Within AM05+SOC, B2 NiMn [Pm-3m] is found to have a net spin moment of 2.15 μB/atom.

MnAuZn2 [P4/mmm] was studied in r2SCAN+rVV10, where its net spin moment equals 0.79 μB/atom.

Within LDA, thiospinel CuV2S4 (at 4.5 GPa) is found to have a net spin moment of 0.00 μB/atom.

Within HSEsol, a two-dimensional crystal of NiSnO2Cl2 (+1.5% uniaxial strain along a shortest lattice vector) is found to have a net spin moment of 0.33 μB/atom.

Within PBEsol, FePtCo6 [P4/mmm] is found to have a net spin moment of 1.60 μB/atom.

Within LDA, Sr3Fe2O5 [Immm] (+0.5% biaxial strain in the (001) plane) (remark: doubtful) is found to have a net spin moment of 0.51 μB/atom.

Within PBEsol, CoTi [Pm-3m] (on the lattice of CoAl) (remark: doubtful) is found to have a net spin moment of 0.15 μB/atom.

Co2Ag2AlAs [P3m1] (+4.5% uniaxial strain along [0001]) was studied in PBEsol (remark: doubtful), where its net spin moment equals 0.00 μB/atom.

Within PBE, Heusler Ni2MnSn is found to have a net spin moment of 1.01 μB/atom. Experiment gives it a saturation moment per atom of 1.012 μB (saturation magnetisation).

Within PBEsol, Mn2CoNiGe2 [P-6m2] (-1.5% biaxial strain in the (0001) plane, other dimensions held) is found to have a net spin moment of 0.86 μB/atom.

Within r2SCAN, NaLiMn2O4 [P2] (-3% uniaxial strain along [001]) is found to have a net spin moment of 0.00 μB/atom.

Within r2SCAN, La2RuAlO6 [C2/m] is found to have a net spin moment of 0.10 μB/atom.

Within PBE, Sr2HfRuO6 [P4/mmm] (+3% biaxial strain in the (110) plane) is found to have a net spin moment of 0.20 μB/atom.

Co6ZrNiGe5 [P-6m2] was studied in PBEsol, where its net spin moment equals 0.07 μB/atom.

Within PBE+U, CuZn2As2O8 [P-1] is found to have a net spin moment of 0.08 μB/atom.

Ca3VAl5 [P63/mmc] was studied in PBE, where its net spin moment equals 0.00 μB/atom.

CoPt [Pm-3m] was studied in PW91, where its net spin moment equals 1.15 μB/atom. As measured, CoPt (L1_0, P4/mmm) has a saturation moment per atom of 0.95 μB (sample only partially ordered, neutron diffraction).

Cr3FeO6 [Cmc21] was studied in r2SCAN, where its net spin moment equals 0.20 μB/atom.

beta-FeB [Pnma] (+1.6% biaxial strain in the (001) plane, other dimensions held) was studied in r2SCAN, where its net spin moment equals 0.97 μB/atom. In experiments on unstrained FeB (Pnma), the saturation moment per atom is 0.56 μB (extrapolated to 0 K).

Within r2SCAN, TiBiO3 [Pm-3m] is found to have a net spin moment of 0.05 μB/atom.

Within PBEsol+U, ZnCoF4 [Cmmm] is found to have a net spin moment of 0.50 μB/atom.

Within PBE, V4Co7Ge6 [Im-3m] is found to have a net spin moment of 0.29 μB/atom.

K4CrPtF12 [R-3m] (+0.5% biaxial strain in the (0001) plane) was studied in HSEsol, where its net spin moment equals 0.11 μB/atom.

CrVO3 [R32] was studied in PBE0, where its net spin moment equals 0.00 μB/atom.